| compound | space group | system | theory | volume per atom [Å³ per atom] | experiment |
|---|---|---|---|---|---|
| LaPdGa5 | No. 123 | - | r²SCAN | 20 | - |
| Cu2HgGeS3Te | No. 8 | - | r2SCAN-L | 22 | - |
| ordered GaAs0.8Sb0.2 | No. 119 | - | GGA-PBEsol | 24 | - |
| BaSb2B2O7 | No. 155 | - | PET-OMAD-S (machine-learned potential) | 14 | - |
| Ti3AsN | No. 194 | - | GGA-PBEsol | 13 | - |
| B19 VPt | No. 51 | ε_[010] = +1.6%, uniaxial | MACE-MPA-0 (machine-learned potential) | 14 | unstrained VPt (P4/mmm): volume 14.08 Å³/atom (diffraction) |
| Na2AgTiF7 | No. 8 | - | GGA-PBEsol | 13 | - |
| HfPdTe4 | P-3m1 | - | PET-OMat-S (machine-learned potential) | 29 | - |
| Ni5SiP | No. 123 | - | HSE12 | 11 | - |
| LaYTl2Te4 | P2/m | - | r2SCAN+SOC | 36 | - |
| BaAgAuSiSe4 | No. 5 | - | PET-OMat-S (machine-learned potential) | 28 | - |
| GeSi2 | P2/m | - | GGA-PBEsol | 21 | - |
| LaAuO3 | No. 40 | - | HSE06 | 15 | LaAuO3 (Pbcm): volume 15.02 Å³/atom (diffraction) |
| LiAlS2 | No. 115 | - | GAM | 20 | - |
| Zn2PdPt3Si4 | C2 | - | GGA-PBEsol | 16 | - |
| Zr3Nb3Ir2 | No. 155 | - | MACE-MPA-0 (machine-learned potential) | 19 | - |
| AlB2N2P | No. 119 | - | MS2 | 9 | - |
| CaLaRu2Sn2 | No. 99 | (001) plane strained biaxially by +4.5% | r2SCAN+SOC | 26 | - |
| ZrRhSb | F-43m | +1.5% biaxial strain in the (110) plane | SCAN+rVV10 | 21 | - |
| ordered In0.5Ga0.5S0.5Te0.5 | No. 31 | - | GGA-PBEsol | 26 | - |
| ordered Ga0.2Sc0.4Al0.4N | No. 5 | - | PET-MAD-S 1.6 (machine-learned potential) | 12 | - |
| Ti2Nb2N3 | No. 12 | - | MACE-MPA-0 (machine-learned potential) | 11 | - |
| CsLiCdTe2 | No. 119 | - | PBEsol+D3(BJ) | 30 | - |
| Ba2CaSbBr2Cl | P4/mmm | - | MS1 | 41 | - |